First-principles data

When W2B in I4/mcm, No. 140 is calculated with DFT-HSE06, the atomic volume is 12.2 Å^3/atom. In the lab, it shows a volume of 12.26 Å³/atom (diffraction).
We ran DFT-r2SCAN on Hg4SSe2Te in C2, No. 5 and found that its atomic volume is 30.1 Å^3/atom.
When Ni4Cr in I4/m, No. 87 is calculated with DFT-PBEsol, the atomic volume is 10.4 Å^3/atom.
We ran vdW-DF-cx on VNb2WSi4 in Pmmm (at 12 GPa) and found that its atomic volume is 13.8 Å^3/atom.
We ran MACE-MPA-0 (machine-learned potential) on MnCuNi2Al4 in P4/mmm and found that its atomic volume is 12.6 Å^3/atom.
When ordered Cd0.5Zn0.5Te in P-4m2, No. 115 (+1% uniaxial strain along [110]) is calculated with Stillinger-Weber (force field), the atomic volume is 31.1 Å^3/atom.
We ran DFT-PBEsol on AgAu4Sb in Cmmm, No. 65 and found that its atomic volume is 18.3 Å^3/atom.
When GaSr2P2O8F2 in P2_1/c, No. 14 (-0.75% biaxial strain in the (001) plane) is calculated with PET-OMAD-S+D3(BJ) (machine-learned potential), the atomic volume is 12.4 Å^3/atom.
We ran MACE-MPA-0 (machine-learned potential) on Ga4NiCo2Ir in R-3m, No. 166 and found that its atomic volume is 12.8 Å^3/atom.
We ran DFT-r2SCAN on ZrS in P4/nmm and found that its atomic volume is 18.0 Å^3/atom. Experimentally, it has a volume of 19.88 Å³/atom (diffraction).
When AlCuBaH6 in F-43m, No. 216 is calculated with DFT (LDA), the atomic volume is 11.2 Å^3/atom.
When Sb2GaPAs2 in Imm2, No. 44 is calculated with DFT-r2SCAN (remark: doubtful: it relaxed to a cell whose proportions differ from the given one's by over 8%), the atomic volume is 28.2 Å^3/atom.
When MoCdF6 in R-3, No. 148 is calculated with DFT-PBEsol, the atomic volume is 15.3 Å^3/atom.
When In2CuAuSe2Te2 in C2, No. 5 is calculated with DFT-r2SCAN, the atomic volume is 28.9 Å^3/atom.
When C2H6Br5SeTa in Cmc2_1, No. 36 (at 1 GPa) is calculated with rVV10, the atomic volume is 18.4 Å^3/atom.
When Ti7In4 in R-3m (+1% uniaxial strain along [0001]) is calculated with MACE-MPA-0 (machine-learned potential), the atomic volume is 19.4 Å^3/atom.
We ran rev-vdW-DF2 on Ta2SiSeTe in P3m1 and found that its atomic volume is 21.7 Å^3/atom.
We ran DFT-PBEsol on NaO2I in C2/c and found that its atomic volume is 16.2 Å^3/atom.
When CuPd2Pt3 in P-3m1, No. 164 is calculated with EAM (force field), the atomic volume is 14.2 Å^3/atom.
We ran DFT-r2SCAN on cubic Laves phase Cr2Zr and found that its atomic volume is 14.9 Å^3/atom. Experiment gives Cr2Zr (Fd-3m) a volume of 15.65 Å³/atom (diffraction).
We ran rVV10 on Hf2SiPTe2 in P-4m2, No. 115 and found that its atomic volume is 23.1 Å^3/atom.
We ran PET-MAD-S 1.6 (machine-learned potential) on Ga3Se2S in Immm, No. 71 and found that its atomic volume is 19.5 Å^3/atom.
When IrMn3 in I4/mmm, No. 139 is calculated with DFT-PBEsol, the atomic volume is 11.4 Å^3/atom.
When Hg6S2Se3Te in Pm, No. 6 is calculated with PET-MAD-S 1.6 (machine-learned potential), the atomic volume is 29.4 Å^3/atom.
We ran SevenNet-0 (machine-learned potential) on InFeMn6O2 in Fm-3m, No. 225 and found that its atomic volume is 16.7 Å^3/atom.
We ran PET-OMat-S (machine-learned potential) on Cu5AgNb2Ti2 in P4mm, No. 99 and found that its atomic volume is 14.9 Å^3/atom.
When PrCsS2 in R-3m, No. 166 (at 1 GPa) is calculated with DFT-r2SCAN, the atomic volume is 30.9 Å^3/atom.
When Mg5Hg2S4Se3 in R3m, No. 160 (+1.5% biaxial strain in the (11-20) plane) is calculated with DFT-HSE06, the atomic volume is 25.5 Å^3/atom.
When ScYH2ClI3 in P3m1, No. 156 is calculated with rVV10, the atomic volume is 23.7 Å^3/atom.
We ran PET-MAD-S 1.6+D3(BJ) (machine-learned potential) on P2S3 in P2_1/c, No. 14 and found that its atomic volume is 22.6 Å^3/atom.
When CuAuAgSn2 in P3m1 is calculated with HISS, the atomic volume is 20.4 Å^3/atom.
We ran DFT-PBEsol on NbTaS5 in P4/nmm, No. 129 and found that its atomic volume is 25.0 Å^3/atom.